{"compound": "AlIrSe3", "space_group": "Pnma", "method": "r2SCAN+rVV10", "magnetic moment [μB/atom]": 0.00}
{"compound": "ScAsTe3(401)", "space_group": "C2/m", "method": "r2SCAN+rVV10", "surface energy [J/m2]": 0.23}
{"compound": "Rb2BrCl5", "space_group": "P21/m", "method": "r2SCAN+rVV10", "change of the mean refractive index with pressure [10⁻³ per GPa]": 48.65, "largest stress-optic coefficient [per TPa]": 86.9, "largest acousto-optic figure of merit for longitudinal sound [10⁻¹⁵ s³/kg]": 106.78, "largest Brillouin figure n⁷p²/ρv [10⁻⁹ m² s/kg]": 1573.5}
{"compound": "InBiSe2", "space_group": "R-3m", "method": "r2SCAN+rVV10", "shear modulus [GPa]": 24, "Young's modulus [GPa]": 60}
{"compound": "Sc2Si4O11", "space_group": "C2/c", "method": "r2SCAN", "magnetic moment [μB/atom]": 0.00}
{"compound": "Gd2FeOsB4", "space_group": "P21/m", "system": "(10-1) surface", "method": "r2SCAN", "surface energy [J/m2]": 1.95}
{"compound": "MgNiMnO4", "space_group": "Imma", "system": "temperature: 300", "method": "Boltzmann equation in PET-OMat, on a structure that the potential relaxed and DFT didn't", "mean lattice thermal conductivity at 300 K by the Boltzmann equation in a learned potential [W/(m K)]": 11.18, "lattice thermal conductivity in its best direction at 300 K by the Boltzmann equation in a learned potential [W/(m K)]": 14.52, "lattice thermal conductivity in its worst direction at 300 K by the Boltzmann equation in a learned potential [W/(m K)]": 9.35, "ratio of the best direction's lattice thermal conductivity to the worst's at 300 K by the Boltzmann equation in a learned potential": 1.55, "mean lattice thermal conductivity with one isotope of each element at 300 K by the Boltzmann equation in a learned potential [W/(m K)]": 11.38, "mean width of the phonons, as a share of their frequency, at 300 K by the Boltzmann equation in a learned potential [%]": 1.51}
{"compound": "Sn2Mg7Sb2", "space_group": "Fd-3m", "system": "temperature: 300, bands: hse06, carriers: electrons, doping: 19", "method": "perturbation theory (r2SCAN)", "electronic permittivity, as AMSET was given it": 12.2}
{"compound": "β-YDS(20-1)", "space_group": "C2/m", "method": "r2SCAN", "surface energy [J/m2]": 1.24}
{"compound": "B2 RuV", "space_group": "Pm-3m", "method": "r2SCAN", "states at Fermi level [per eV per atom]": 0.974}
{"compound": "Zn3CdMg2Sr3Sb6", "space_group": "Cm", "method": "r2SCAN", "bulk modulus [GPa]": 44}
{"compound": "NaMo3Re3Te6Se2", "space_group": "R3", "method": "r2SCAN+rVV10", "volume [Å³/atom]": 23.9}
{"compound": "Be2Cu3Y", "space_group": "P6/mmm", "system": "spin-orbit: if heavy", "method": "r2SCAN", "resistivity at 300 K of a square wire 8 nm wide in r2SCAN, with any correction for spin-orbit coupling [μΩ cm]": 20.4}
{"compound": "BaMnO3", "space_group": "P63cm", "method": "HSE06", "volume [Å³/atom]": 13.8, "lab value": "volume 13.46 Å³/atom (diffraction)"}
{"compound": "HfOS", "space_group": "P63mc", "method": "r2SCAN+rVV10", "computed band gap [eV]": 2.26}
{"compound": "PdAs2 (palladium diarsenide)", "space_group": "Pnnm", "method": "r2SCAN", "resistivity at 300 K of a square wire 8 nm wide in r2SCAN [μΩ cm]": 38.7}